We ran DFT (PBEsol) on V2Se5 (I4/mmm) (at 6 GPa) and found that its cell volume per atom is 23 Å³ per atom.
When ordered Cd0.5Zn0.5S (P3m1) (+4.5% biaxial strain in the (0001) plane) is calculated with DFT (PBE), the cell volume per atom is 24 Å³ per atom.
We ran rVV10 on GeSc2Se2Te2 (R3m) (+3% biaxial strain in the (0001) plane) and found that its cell volume per atom is 28 Å³ per atom.
When ordered Hg0.5Zn0.5Se0.5Te0.5 (R3m) (-1% uniaxial strain along [11-20]) is calculated with Stillinger-Weber (force field), the cell volume per atom is 28 Å³ per atom.
We ran EAM (force field) on ordered TiW0.5Mo0.5Al6 (I4/mmm) (at 6 GPa) (remark: doubtful: it relaxed to a cell whose proportions differ from the given one's by over 8%) and found that its cell volume per atom is 16 Å³ per atom.
We ran MACE-MPA-0 (machine-learned potential) on MnLaPS (P4/nmm) (at 12 GPa) (remark: doubtful: it relaxed to a cell whose proportions differ from the given one's by over 8%) and found that its cell volume per atom is 17 Å³ per atom.
We ran r2SCAN meta-GGA on AgMg14Sb (P-6m2) and found that its cell volume per atom is 22 Å³ per atom.
As measured, CaSi2 (P-3m1) has a volume of 22.25 Å³/atom (diffraction). We ran rVV10 on CaSi2 (Fm-3m) and found that its cell volume per atom is 25 Å³ per atom.
We ran BLYP on CoAgO2 (P6_3mc) and found that its cell volume per atom is 12 Å³ per atom.
When Cs2FeCl4 (I4/mmm) is calculated with DFT-LDA, the cell volume per atom is 28 Å³ per atom.
We ran SevenNet-l3i5 (machine-learned potential) on Cu2YLaSb4 (P4mm) (-1.2% biaxial strain in the (110) plane) and found that its cell volume per atom is 24 Å³ per atom.
When Ga9In2YN12 (P1) is calculated with GFN1-xTB (tight binding), the cell volume per atom is 13 Å³ per atom.
When ordered Mg0.5Zn0.5ZrO3 (Cm) is calculated with r2SCAN meta-GGA, the cell volume per atom is 11 Å³ per atom.
We ran DFT (PBE) on Si2GeO6 (C222) and found that its cell volume per atom is 15 Å³ per atom.
We ran PET-OMat-S (machine-learned potential) on GaNi2SrSi (I4mm) and found that its cell volume per atom is 18 Å³ per atom.
We ran PET-OMat-S (machine-learned potential) on ordered Ge0.25Si0.75O2 (P-4) and found that its cell volume per atom is 16 Å³ per atom.
Experimentally, KCl (Fm-3m) has a volume of 31.15 Å³/atom (diffraction). We ran r2SCAN meta-GGA on rock-salt KCl (Fm-3m) and found that its cell volume per atom is 31 Å³ per atom.
We ran DFT (PBE) on spinel CdLu2Se4 (+1.5% biaxial strain in the (110) plane) and found that its cell volume per atom is 29 Å³ per atom.
When SnPbZn2Li4 (R-3m) is calculated with DFT (PBE), the cell volume per atom is 18 Å³ per atom.
When ThCoPb (P-62m) is calculated with r2SCAN meta-GGA, the cell volume per atom is 22 Å³ per atom.
We ran r2SCAN+D3(BJ) on ordered NbS1.5Se0.5 (P3m1) (at 1.5 GPa) and found that its cell volume per atom is 20 Å³ per atom.
When Rb2MnF4 (I4/mmm) is calculated with PET-OMat-S (machine-learned potential), the cell volume per atom is 19 Å³ per atom.
In the lab, Cu2O (Pn-3m) shows a volume of 12.96 Å³/atom (diffraction). We ran DFT (PBEsol) on cuprite Cu2O and found that its cell volume per atom is 13 Å³ per atom.
When gamma-Sn3N4 is calculated with DFT-LDA, the cell volume per atom is 13 Å³ per atom.